When CdZn$_4$Te$_4$S in I$\bar{4}$ is calculated with LDA, the B$_0$ is 57 GPa.

We ran GGA-PBEsol on CaAuAl$_6$ in P4/mmm and found that its formation energy is -0.28 eV/atom.

When La$_2$S$_2$Se in Immm is calculated with r²SCAN, the hole eff. mass (directional harmonic avg.) is 0.688 m₀.

When SbSI (antimony sulfoiodide) in C2/m is calculated with HSE06+D3(BJ) (remark: without LO-TO splitting), the highest optical phonon frequency at Γ is 330 cm^-1.

We ran DD-r2SCANH+SOC on cubic BaF₆Sn in Fm3̄m (+1.6% biaxial strain in the (001) plane) (remark: doubtful: the k-points may have missed a band edge, or a crossing of bands) and found that its calculated band gap is 12.70 eV.

When Mg$_2$NiAg in P4/mmm is calculated with LDA (remark: without LO-TO splitting), the highest optical phonon frequency at Γ is 297 cm^-1.

We ran GGA-PBEsol on TlCaRhI$_6$ in P312 and found that its θ$_D$ from elastic constants is 96.83 K.

We ran r²SCAN on LaYTe$_2$F$_2$ in P2/m and found that its formation energy is -2.88 eV/atom.

Experimentally, unstrained InP (F-43m) has a volume of 25.27 Å³/atom (diffraction). We ran Vashishta (force field) on InP (indium phosphide) (-2% biaxial strain in the (110) plane) and found that its cell volume per atom is 24.7 A^3/atom.

When Rb$_6$H$_4$IBr in C2/m is calculated with PET-OMat-S (machine-learned potential) (remark: without LO-TO splitting), the highest optical phonon frequency at Γ is 649 cm^-1.

When MgHg$_2$Sn$_2$Se$_5$ in R3m is calculated with r²SCAN (remark: doubtful: two programs disagree under PBEsol), the unit cell dimension c is 50.37 Å.

We ran r²SCAN on pyrite-type GeN2 in Pa-3 (+1.5% biaxial strain in the (001) plane) and found that its density is 6.383 g/cc, its mean distance to the closest neighbouring atom is 1.638 Å, its d$_{min}$(Ge–first shell) is 1.997 Å, its longest Ge bond length in the first coordination shell is 2.040 Å and its strain perpendicular to the (001) plane is -0.707 %.

We ran GGA-PBEsol on Ga$_5$In$_3$N$_8$ in P3m1 (remark: without LO-TO splitting) and found that its highest optical phonon frequency at Γ is 706 cm^-1.

We ran GGA-PBEsol on Hf$_4$AuC$_2$P in P$\bar{6}$m2 and found that its calculated band gap is 0.00 eV.

When K2MgGeSe3S in Cm is calculated with MS-B86bl, the hole eff. mass (directional harmonic avg.) is 0.948 m₀ and the mixing enthalpy with respect to I$\bar{4}$2m K$_2$MgGeSe$_4$ and I$\bar{4}$2m K$_2$MgGeS$_4$ is 2.492 meV per atom.

When NiY2SiO6 in R-3 is calculated with LDA, the total magnetic moment per atom is 0.20 μB/atom.

When Al$_5$P$_4$Sb in I$\bar{4}$ (-1.5% biaxial strain in the (001) plane) is calculated with r²SCAN (remark: without LO-TO splitting), the highest optical phonon frequency at Γ is 439 cm^-1.

When InGa$_7$Se$_6$S$_2$ in P3m1 (-1% uniaxial strain along [11-20]) is calculated with r2SCAN+D3(BJ)-ATM, the elastic strain energy is 0.731 meV per atom and the stress along the uniaxial loading direction (positive for tension) is -0.965 GPa.

When MoSTe in Cm (+3% uniaxial strain along [010]) is calculated with HSE06+D3(BJ), the calculated minimum vertical band gap is 1.495 eV, the elastic strain energy is 9.603 meV per atom and the stress along the uniaxial loading direction (positive for tension) is 4.950 GPa.

When In$_2$MnZnF$_6$ in Fm$\bar{3}$m (-2% biaxial strain in the (110) plane) is calculated with HSE, the highest spin moment of any atom is 4.448 Bohr magnetons, the elastic strain energy is 3.977 meV per atom and the mean in-plane stress (negative in compression) is -2.196 GPa.

We ran GGA-PBEsol on Hg$_4$BeS$_4$Se in R3m and found that its minimum optical phonon frequency ω$_{min}$ at the Γ point (imaginary modes negative) is 19.92 cm^-1.

We ran r2SCAN+D4 on PoAlGaS4 in I-4 and found that its formation energy is -0.83 eV/atom.

We ran MACE-MPA-0 (machine-learned potential) on TiFeIrGa in F$\bar{4}$3m and found that its cell volume per atom is 13.6 A^3/atom.

We ran SOGGA on Nb$_6$RhGa in Pm$\bar{3}$ and found that its formation energy is -0.28 eV/atom.

We ran TPSS on TiIrCoAl in F$\bar{4}$3m (remark: doubtful: it includes the strain energy of another functional's geometry) and found that its formation energy is -0.83 eV/atom.

When MoPdGa in P$\bar{6}$m2 is calculated with HSE, the mean density of states in a window of roughly ±0.2 eV centred on E$_F$ is 0.843 states/eV per atom and the average band velocity magnitude at E$_F$ is 3.187 10⁵ m/s.

When SrZn$_2$ in P6/mmm is calculated with HSE (remark: without LO-TO splitting), the highest optical phonon frequency at Γ is 141 cm^-1.

We ran HSE on PbLaO$_2$Br in I4mm and found that its calculated band gap is 3.93 eV.

When Gd$_2$Si$_2$O$_7$ (gadolinium pyrosilicate) in C2/m (at 10 GPa) is calculated with HSE, the highest spin moment of any atom is 6.917 Bohr magnetons.

When PbNb$_2$O$_6$ (lead metaniobate) in C2/m (+3% biaxial strain in the (001) plane) is calculated with r²SCAN (remark: without LO-TO splitting), the highest optical phonon frequency at Γ is 833 cm^-1.

When Pd5Ge2Si3 in P4/mmm is calculated with HSE (remark: doubtful: it includes the strain energy of another functional's geometry), the formation energy is -0.38 eV/atom.

When InAsO4 in I41/amd is calculated with vdW-DF-cx, the cell volume per atom is 12.6 A^3/atom.